crystal; symmetry; method; sound velocity, longitudinal [km/s]; shear wave velocity [km/s]; T_Debye [K]; measured
chalcopyrite CuInS₂; -; revPBE+D3; 4.67; 2.20; 265; Debye temperature = 264 K (bulk)
B1 RbBr; -; vdW-DF3-opt2; 2.71; 1.47; 133; longitudinal speed of sound = 2.59 km/s (at 298 K), transverse speed of sound = 1.403 km/s (isotropic speed), Debye temperature = 131 K (calorimetric, limit T to 0 K)
titanium nitride TiN; -; PBE+D3; 10.1; 6.05; 943; longitudinal speed of sound = 9.4 km/s (Brillouin scattering), transverse speed of sound = 5.72 km/s (Brillouin scattering), Debye temperature = 636 K (rock-salt (B1))
Ce₃Pd₃Bi₄ intermetallic; I4̄3d; MS2; 3.65; 1.94; 223; -
lanthanum telluride LaTe₃; Cmcm; vdW-DF-cx; 3.33; 1.89; 190; Debye temperature = 180.4 K (single crystal, calorimetric, relaxation calorimetry)
sodium aluminum germanide NaAlGe; P4/nmm; RPBE; 4.45; 2.53; 296; -
pyrite FeS2; Pa-3; r2SCAN+D4; 8.40; 5.41; 748; longitudinal speed of sound = 7.9 km/s (pyrite, mean value for mineral), transverse speed of sound = 5.01 km/s (from the shear modulus and density), Debye temperature = 645 K (calorimetric, from T^3 region of heat capacity)
L12 HfRh₃; -; r2SCAN+rVV10; 5.57; 3.10; 415; Debye temperature = 400 K (calorimetric, annealed 3 h at 1700 C)